Simulation summary

hexagonal Ga2Pt3Sr (P6/mmm), neutral strontium-on-gallium antisite (Sr_Ga), 36-atom supercell
functional: r2SCAN
average outward relaxation of the first-neighbor shell around the defect: 0.196 Å
maximum displacement of a host atom from its unrelaxed position: 0.219 Å

rhombohedral InS2Te (R-3m), (11-20) surface plane, 5.7 Å thin film
functional: r2SCAN+D3(BJ)-ATM
electron work function: 4.4 eV

rhombohedral As3PSc8Se4 (R-3m), selenium-site sulfur (S_Se) (site 1 of 2), sublattice concentration 1/8
functional: r2SCAN+SOC
substitution energy E_sub: -0.3 eV

CsRbOsO4 (I-4)
functional: OFR2
formation energy: -1.4 eV/atom

orthorhombic ScTi3 (Pmmn), (001) surface plane, 5.2 Å thin film
functional: r2SCAN
⟨d_NN⟩: 2.725 Å
film thickness t from the outermost nuclear positions: 3.937 Å
smallest interatomic separation: 2.621 Å

tetragonal CuPd12Sb3 (P4/mmm), neutral antimony vacancy (V_Sb) (site 1 of 2), 32-atom supercell
functional: r2SCAN
DOS within ~0.4 eV of E_F: 0.735 states/eV per atom

BaVS3 (barium vanadium sulfide), (110)-cut slab, ca. 11 Å thick
functional: r2SCAN
net spin moment: 0.1 Bohr magnetons per atom

orthorhombic AgCNS (Pnnm)
functional: r2SCAN
calculated largest spacing between adjacent energy levels near the Fermi level: 2.743 eV
calculated energy separation between the highest filled and lowest empty states: 2.743 eV
expt.: AgCNS (C2/c): band gap = 3.4 eV (powder, nanostructure, diffuse reflectance)

hexagonal AlCo5 (P-62m)
functional: PBEsol+DMFT
largest long-lived d-shell local moment in the paramagnetic state: 0.608 μB
maximum short-time (τ = 0) d-shell moment: 1.537 μB
quasiparticle mass enhancement 1/Z: 1.957

tetragonal Ba2MnO2S4U (I4/mmm)
functional: r2SCANh
remark: doubtful: it includes the strain energy of another functional's geometry
mixing energy relative to Ba2UMnO6 and Ba2UMnS6 in the Fm-3m structure: -88.76 meV per atom

tetragonal As2BaIrRu (I-4m2), (100) surface plane, 4.1 Å thin film
functional: PET-MAD-S 1.6 (machine-learned potential)
surface formation energy: 1.2 J m⁻²

Sr6Cu5AgZn6 (P-6)
functional: r2SCAN
density: 5.460 g/cm3
⟨d_NN⟩: 2.857 Å
unit cell dimension a: 7.618 Å
c: 8.130 Å
average distance from Ag to its 9 nearest neighbors: 3.106 Å
average distance from Cu to its 9 nearest neighbors: 2.954 Å

monoclinic Hf2S4Se2V (C2/m)
functional: PET-OMat-S (machine-learned potential)
remark: doubtful: it includes the strain energy of another functional's geometry
mixing energy relative to VHf2Se6 and VHf2S6 in the P-31m structure: -0.527 meV per atom

trigonal Ga8N5P3 (P3m1), nitrogen-site selenium (Se_N) (site 1 of 5), sublattice concentration 1/15
functional: PET-OMat-S (machine-learned potential)
substitution energy E_sub: 0.1 eV

tetragonal Au5Ba2Ge3 (P-4m2), neutral gold-on-germanium antisite (Au_Ge) (4-fold site), 30-atom supercell
functional: PBEsol
DOS within ~0.4 eV of E_F: 0.372 states/eV per atom

zinc blende mercury telluride, mercury-site antimony (Sb_Hg), 12.5% Sb doping
functional: r2SCAN
calculated energy separation between the highest filled and lowest empty states: 0.000 eV

monoclinic B2Ba2CoO6 (C2/m), (100) surface plane, 8.3 Å thin film
functional: PBEsol
remark: not the ground state
E_vac − E_CBM: 2.5 eV

CuAl2-type iron digermanide, germanium-site molybdenum (Mo_Ge), sublattice concentration 1/16
functional: PBEsol
substitution energy E_sub: 1.0 eV

LaScGa6 (P4/mmm), Zn substituting for Ga (next to 8 Ga, 2 La and 2 Sc), 1 in 24
functional: PBEsol
DOS within ~0.4 eV of E_F: 0.448 states/eV per atom

orthorhombic Ag2S3Sb (Imm2), (100) surface plane, 9.2 Å thin film
functional: LDA
E_vac − E_CBM: 4.8 eV

triclinic Ag2F6GaPd (P-1)
functional: PBEsol
lowest optical phonon frequency at Γ (imaginary shown as negative): 64.79 cm-1

tetragonal IrLaP2Ru (I-4m2)
functional: HISS
calculated VBM–CBM gap: 0.0 eV

ZnMoO4 (C2/c), sheet, 2 layers
functional: r2SCAN+rVV10
cleaving energy: 0.4 J m⁻²

orthorhombic Co3W (Pmmn), (100) surface plane, 4.0 Å thin film
functional: PBEsol
net spin moment: 0.6 Bohr magnetons per atom

orthorhombic As4La2Ni3Pt (C222), nickel-site cobalt (Co_Ni) (5-fold site), sublattice concentration 1/9
functional: r2SCAN
substitution energy E_sub: 0.3 eV

orthorhombic BaPb4STe4 (Immm)
functional: PBEsol
formation energy: -0.7 eV/atom

tetragonal MnPd6Sc (P4/mmm)
functional: r2SCAN
DOS within ~0.4 eV of E_F: 0.747 states/eV per atom
spin polarization near E_F: -6.51 %
maximum local spin moment: 4.178 μB

triclinic Bi5SbSe2Te7 (P1), selenium-site bromine (Br_Se) (next to 6 Bi), sublattice concentration 1/4
functional: PET-MAD-S 1.6+D3(BJ) (machine-learned potential)
substitution energy E_sub: -0.4 eV

tetragonal Al4Fe5Ga (P4/mmm), (110) surface plane, 6.0 Å thin film
functional: r2SCAN
DOS within ~0.2 eV of E_F: 0.645 states/eV per atom
spin polarization near E_F: -43.00 %
maximum local spin moment: 2.824 μB

tetragonal Ge4Si6W5 (I4mm)
functional: SCAN
DOS within ~0.4 eV of E_F: 0.144 states/eV per atom

orthorhombic Cl2O4PbSb2Sn (Amm2)
functional: LDA
remark: doubtful: it includes the strain energy of another functional's geometry
formation energy: -1.5 eV/atom

rhombohedral Ga4InPSb4 (R3m), (11-20) surface plane, 6.4 Å thin film
functional: r2SCAN
E_vac − E_CBM: 4.6 eV